CoCuP (space group F-43m) by PET-OMat-S (machine-learned potential) → E_form -0.22 eV atom⁻¹
Pt3S8Ti (space group C2/m) by PBEsol+DMFT → largest paramagnetic-state d-shell local moment at long times 0.034 μB, highest instantaneous on-site magnetic moment of the d electrons 1.421 μB
delta-WN (space group P-6m2), +4.5% shear strain between [0001] and [1-100] by HSE03 → calculated VBM–CBM gap 0.00 eV
Co7Mo (space group P-6m2) by r2SCAN (remark: doubtful) → transverse sound velocity vt of the polycrystalline aggregate 2.975 km/s, elastic-constant Debye temperature TD 444.2 K
HfS6Sn2, isolated sheet, keeping the Sn2PtS6 lattice by PBEsol (remark: without LO-TO splitting) → highest optical phonon frequency at Γ 351 cm^-1
Nb2SnTe6 (space group C2/m) by HSE06 → electronic DOS in a window of about ±0.2 eV centered on the Fermi energy 0.377 states/eV per atom
Al2CuPt3 (space group P3m1) by mBEEF → average volume per atom 14.1 Å^3/atom
NiRuSc2 (space group Fm-3m) by RPA@r2SCAN → E_form -0.58 eV atom⁻¹
CGaRe2 (space group C2/m) by r2SCAN → crystal density 15.02 g cm⁻³, average nearest-neighbor distance ⟨dNN⟩ 2.221 Å, unit-cell parameter a 13.74 Å, b 2.891 Å, c-axis length 5.088 Å, cell angle beta (conventional cell) 96.32 °
lead zirconium oxide (space group R-3), uniaxial strain ∥ [0001]: +0.5% by HSE06 (remark: doubtful: it relaxed to a cell whose proportions differ from the given one's by over 8%) → average volume per atom 19.1 Å^3/atom [measured: unstrained PbZrO3 (Pbam): volume = 14.25 Å³/atom (300 K, diffraction)]
Zr2Zn3Al3 (space group Pmmm), +1.5% biaxial strain in the (100) plane by GAM → average volume per atom 17.1 Å^3/atom
ClCs2I3Zn (space group Immm) by PET-OMat-S (machine-learned potential) → E_form -1.33 eV atom⁻¹
HfRuSc (space group Pmmm), uniaxial strain ∥ [010]: -0.75% by MACE-MPA-0 (machine-learned potential) → E_strained − E_unstrained 0.436 meV atom⁻¹, tension-positive uniaxial stress -0.985 GPa
NbPtTaTe6 (space group Cm) by vdW-DF-C09 → calculated VBM–CBM gap 0.00 eV
CuFe2Hf3 (space group P4/mmm) by r2SCAN → E_form -0.14 eV atom⁻¹
Hf2Se6Ta (space group R-3), (0001) in-plane biaxial strain of -1.6% by OFR2 → electronic DOS in a window of about ±0.2 eV centered on the Fermi energy 0.379 states/eV per atom
ordered CuAlSe0.5Te1.5 (space group C2) by SevenNet-0 (machine-learned potential) → bulk modulus 53 GPa
ordered BiSbS0.5Te2.5 (space group P2/m) by PET-MAD-S 1.6+D3(BJ) (machine-learned potential) (remark: without LO-TO splitting) → highest optical phonon frequency at Γ 171 cm^-1
Hg2U (space group P6/mmm), (0001) in-plane biaxial strain of +2.4% by r2SCAN (remark: doubtful; without LO-TO splitting) → highest optical phonon frequency at Γ 100 cm^-1
C11H7N (space group P2_1) by rVV10 → harmonic average of the effective mass of holes over crystal directions 2.710 m_e
Ba3MgS9Ta2 (space group P-3m1) by TASK → calculated minimum vertical band gap 1.341 eV
ordered In0.4Al0.6P (space group R3m), (10-10) in-plane biaxial strain of +1.5% by r2SCAN → harmonic average of the effective mass of holes over crystal directions 0.335 m_e, E_strained − E_unstrained 4.936 meV atom⁻¹, average in-plane stress (σxx + σyy)/2 (tensile > 0) 2.324 GPa
AsCl3Zn3 (space group Pm) by revTPSS → harmonic average of the effective mass of holes over crystal directions 0.318 m_e
phi-AgIn2 (space group I4/mcm), uniaxial strain ∥ [110]: +1.5% by HSEsol → average volume per atom 21.6 Å^3/atom [measured: unstrained AgIn2 (I4/mcm): volume = 22.17 Å³/atom (diffraction)]
HgPb2SeTe2 (space group I4/mmm) by LAK → electronic DOS in a window of about ±0.2 eV centered on the Fermi energy 0.155 states/eV per atom
Hf6MnAsP (space group P-6), spins alternating (0001) planes by PBEsol (remark: doubtful) → net magnetization 0.00 μB per atom
CrVO4-type O4PV, 90° magnetic spiral by PBEsol → net magnetization 0.00 μB per atom
Cd4Se5Sn (space group R-3m) by r2SCAN → average volume per atom 23.8 Å^3/atom
CdZnS2 (space group P4/mmm), on the lattice of CdZnSe2 by HSE06 (remark: doubtful) → calculated VBM–CBM gap 0.30 eV
Y4Au4SiGe3 (space group Cm), -1.2% biaxial strain in the (010) plane by r2SCAN → maximum first-shell bond length around silicon 2.536 Å, strain along the (010) plane normal 1.066 %
C9H3Cl2NO2S (space group C2/c), external pressure of 1.5 GPa by r2SCAN+D4 → electron band mass 3.12 m_e
PoSbBr (space group P3m1) by r2SCAN+rVV10 → harmonic average of the effective mass of holes over crystal directions 0.193 m_e